Q: What does DFT (r2SCAN) give for PtPd₂Zn intermetallic (space group Pmmm) (lattice fixed to that of PtPd₂Al)?
A: The N(E) within ~0.4 eV of E_F is 0.789 states/eV per atom.

Q: What does DFT (r2SCAN) give for Ni6In5Sn (space group R32)?
A: The N(E) within ~0.4 eV of E_F is 0.508 states/eV per atom, the highest Gamma-point phonon wavenumber of the calculated cell is 227.0 cm⁻¹ and the energy relative to the composition-weighted average of NiSn and NiIn in their P63/mmc forms is -3.479 meV atom⁻¹.

Task: estimate the DFT (r2SCAN) result for Hf₂MoIn intermetallic (space group Cmmm).
Answer: N(E) within ~0.4 eV of E_F 0.516 states/eV per atom

Task: estimate the hybrid DFT (HSE06) result for HfZr₃Pd₈ intermetallic (space group Immm).
Answer: N(E) within ~0.4 eV of E_F 0.426 states/eV per atom

Q: What does vdW-DF3-opt2 give for Pd₄SiGe (space group Imma)?
A: The N(E) within ~0.4 eV of E_F is 0.208 states/eV per atom.

Q: What does r2SCAN+D3(BJ) give for ZrTa₃Si₄Te₄ (space group I4mm)?
A: The N(E) within ~0.4 eV of E_F is 0.352 states/eV per atom, the highest Gamma-point phonon wavenumber of the calculated cell is 433.2 cm⁻¹ and the energy relative to the composition-weighted average of TaSiTe and ZrSiTe in their P4/nmm forms is 8.678 meV atom⁻¹.

Task: estimate the DFT-PBEsol result for CuAu-I-type IrMn (+2.25% [001] uniaxial strain, lateral dimensions fixed).
Answer: N(E) within ~0.4 eV of E_F 1.028 states/eV per atom, highest Gamma-point phonon wavenumber of the calculated cell 273.1 cm⁻¹, maximum site-projected spin moment 2.106 μ_B, E_strain 8.898 meV atom⁻¹ and uniaxial stress (tension positive) 9.495 GPa

Q: What does SCAN give for VS (space group P-6m2)?
A: The N(E) within ~0.4 eV of E_F is 0.673 states/eV per atom.

Q: What does hybrid DFT (HSE06) give for HfTi₂C₃ (hafnium titanium carbide) (space group P-3m1) (at p = 15 GPa)?
A: The N(E) within ~0.4 eV of E_F is 0.077 states/eV per atom.

Q: What does DFT-PBEsol give for NbRhBi (space group F-43m)?
A: The N(E) within ~0.4 eV of E_F is 1.124 states/eV per atom, the degree of spin polarisation around E_F is 30.48 %, the highest Gamma-point phonon wavenumber of the calculated cell is 192.6 cm⁻¹ and the maximum site-projected spin moment is 0.633 μ_B.

Q: What does M11-L give for AgS₂ (silver sulfide) (space group Pa-3)?
A: The N(E) within ~0.4 eV of E_F is 0.513 states/eV per atom.

Task: estimate the rVV10 result for Nb₁₀CoRh intermetallic (space group C2/m) (ε_biax = +3% in the (100) plane, all other strains zero).
Answer: N(E) within ~0.4 eV of E_F 1.024 states/eV per atom

Q: What does DFT-PBEsol give for SrNiSn₃ intermetallic (space group Fmm2)?
A: The N(E) within ~0.4 eV of E_F is 0.364 states/eV per atom.

Task: estimate the SCAN+rVV10 result for PdO₂ (palladium oxide) (space group Pa-3).
Answer: N(E) within ~0.4 eV of E_F 0.676 states/eV per atom

Q: What does DFT (r2SCAN) give for Y₂Co₃Ge (yttrium cobalt germanide) (space group R-3m)?
A: The N(E) within ~0.4 eV of E_F is 1.050 states/eV per atom and the highest Gamma-point phonon wavenumber of the calculated cell is 278.1 cm⁻¹.

Task: estimate the r2SCAN+D3(BJ) result for RuGe₂ (ruthenium germanide) (space group I4/mcm).
Answer: N(E) within ~0.4 eV of E_F 0.483 states/eV per atom

Task: estimate the AM05 result for Y3PdAg2 (space group P4/mmm).
Answer: N(E) within ~0.4 eV of E_F 0.770 states/eV per atom

Task: estimate the MS0 result for Ni₃SnN (nickel tin nitride) (space group Pm-3m).
Answer: N(E) within ~0.4 eV of E_F 0.452 states/eV per atom

Q: What does r2SCAN+SOC give for Sr₃La₃AlGa₂Si₃ (space group C2)?
A: The N(E) within ~0.4 eV of E_F is 0.526 states/eV per atom.

Q: What does SCAN give for VRuIr₂O₈ (vanadium ruthenium iridium oxide) (space group Immm)?
A: The N(E) within ~0.4 eV of E_F is 0.406 states/eV per atom, the degree of spin polarisation around E_F is 15.61 % and the maximum site-projected spin moment is 1.151 μ_B.

Q: What does hybrid DFT (HSE06) give for HfMoSi₄C₆ (space group Pmm2)?
A: The N(E) within ~0.4 eV of E_F is 0.124 states/eV per atom.

Experimentally, unstrained FeVO4 (P-1) has an ordered moment of 4.51 μB (for Fe, the largest of three sites, along the ellipse's major axis, at 2 K, by neutron diffraction).
Q: What does rev-vdW-DF2 give for FeVO4 (space group F222) (on the lattice of FeNbO4)?
A: The N(E) within ~0.4 eV of E_F is 0.284 states/eV per atom and the maximum site-projected spin moment is 3.699 μ_B.

Task: estimate the DFT (r2SCAN) result for InAl₅N₄P₂ (space group P3m1) (lattice fixed to that of GaAl₅N₄P₂).
Answer: N(E) within ~0.4 eV of E_F 0.111 states/eV per atom

Q: What does DFT (LDA) give for Ta4ZrNbW2Co4 (space group Amm2) (+1.5% biaxial strain in the (001) plane)?
A: The N(E) within ~0.4 eV of E_F is 0.965 states/eV per atom.

Q: What does rVV10 give for GaPV₂O₈ (space group C2/m)?
A: The N(E) within ~0.4 eV of E_F is 0.380 states/eV per atom, the degree of spin polarisation around E_F is 91.64 % and the maximum site-projected spin moment is 0.876 μ_B.

Q: What does TPSS give for CrMoSi4C6 (space group P3m1)?
A: The N(E) within ~0.4 eV of E_F is 0.219 states/eV per atom, the degree of spin polarisation around E_F is 15.08 % and the maximum site-projected spin moment is 1.806 μ_B.

Q: What does DFT-PBEsol give for Nb₈Ta₃W intermetallic (space group C2/m)?
A: The N(E) within ~0.4 eV of E_F is 1.269 states/eV per atom, the highest Gamma-point phonon wavenumber of the calculated cell is 211.9 cm⁻¹ and the energy relative to the composition-weighted average of Nb₂W and Nb₂Ta in their I4/mmm forms is 4.045 meV atom⁻¹.

Task: estimate the SG4 result for Ta₂P₂TeSe (space group C2).
Answer: N(E) within ~0.4 eV of E_F 0.452 states/eV per atom and energy relative to the composition-weighted average of TaPSe and TaPTe in their Immm forms 28.39 meV atom⁻¹

Task: estimate the DFT (r2SCAN) result for Mn₄Al₃In intermetallic (space group I4/mmm).
Answer: N(E) within ~0.4 eV of E_F 0.576 states/eV per atom, degree of spin polarisation around E_F -27.39 %, highest Gamma-point phonon wavenumber of the calculated cell 333.7 cm⁻¹, maximum site-projected spin moment 3.166 μ_B and energy relative to the composition-weighted average of MnAl and MnIn in their P4/mmm forms 68.34 meV atom⁻¹

Q: What does optB88-vdW give for GeSi₅C₅Sn (space group P3m1) (at p = 20 GPa)?
A: The N(E) within ~0.4 eV of E_F is 0.115 states/eV per atom.

Task: estimate the SG4 result for TaNbPd₂ intermetallic (space group P4/mmm).
Answer: N(E) within ~0.4 eV of E_F 0.718 states/eV per atom and energy relative to the composition-weighted average of NbPd and TaPd in their P4/mmm forms -3.919 meV atom⁻¹

Q: What does r2SCAN+rVV10 give for TaCu₂Al intermetallic (space group Cmmm)?
A: The N(E) within ~0.4 eV of E_F is 0.462 states/eV per atom.